First-principles data

Q: What does PBEsol give for CaMnSb2 (space group P4/nmm, no. 129) ((001) biaxial strain, ε = +3%)?
A: The max. atomic spin moment m_s is 3.482 Bohr magnetons, the E_strain is 14.05 meV atom⁻¹ and the mean biaxial stress (tension positive) is 2.988 GPa.

Task: estimate the r2SCAN result for Pt3V2 (space group Immm, no. 71) (at 1.5 gigapascals).
Answer: length of lattice vector a 2.705 Å, cell parameter along the b axis 3.819 Å, unit-cell parameter c 13.79 Å, ρ 16.01 g/cm³, ⟨d_NN⟩ 2.659 Å and smallest first-neighbour distance of platinum 2.652 Å

Task: estimate the PBEsol result for CoMnPtTi (space group Pmmm, no. 47).
Answer: volume 13.0 A^3/atom

Q: What does rev-vdW-DF2 give for Sb2Te3 (space group P-3m1) (+2% uniaxial strain along [1-100])?
A: The volume is 33.8 A^3/atom.
In the lab, unstrained Sb2Te3 (R-3m) shows a volume of 31.24 Å³/atom (diffraction).

Q: What does optB88-vdW give for Br3Cl2GeIRb2 (space group P1, no. 1)?
A: The R at 589 nm is 12.26 %, the index of refraction at 589 nm is 1.911, the optical constant k at λ = 589 nm is 0.488, the index of refraction at 193 nm is 2.272 and the optical constant k at λ = 193 nm is 0.921.

Task: estimate the r2SCAN result for β-tin monosulfide (space group Cmcm, no. 63).
Answer: harmonic mean of the directional hole effective masses 0.132 m₀
Measurements on SnS (orthorhombic, Pnma) find a hole mass of 0.95 m_e (density-of-states).

Task: estimate the rVV10 result for GeBi2Te4 (space group R-3m) (-3.6% uniaxial strain along [11-20]).
Answer: harmonic mean of the directional hole effective masses 0.114 m₀, E_strain 7.466 meV atom⁻¹ and uniaxial stress (tension positive) -1.977 GPa

Q: What does HISS give for beta-CdO4U?
A: The calculated E_g^dir is 4.859 eV.

Task: estimate the r2SCAN result for AgAu2FrK2P2 (space group C2/m, no. 12) (remark: doubtful).
Answer: electron band mass 0.27 m₀

Q: What does PBEsol give for AgCa2Pd2 (space group C2/c, no. 15) (remark: without LO-TO splitting)?
A: The maximum zone-center phonon frequency (no LO-TO splitting) is 209 cm⁻¹.

Q: What does LDA give for CdCu2In2Se5 (space group Cm, no. 8) (remark: doubtful: it includes the strain energy of another functional's geometry)?
A: The formation energy from the elements is -0.38 eV per atom.

Task: estimate the PET-MAD-S 1.6 (machine-learned potential) result for La8Ga6AlTl (space group Fmm2).
Answer: volume 28.5 A^3/atom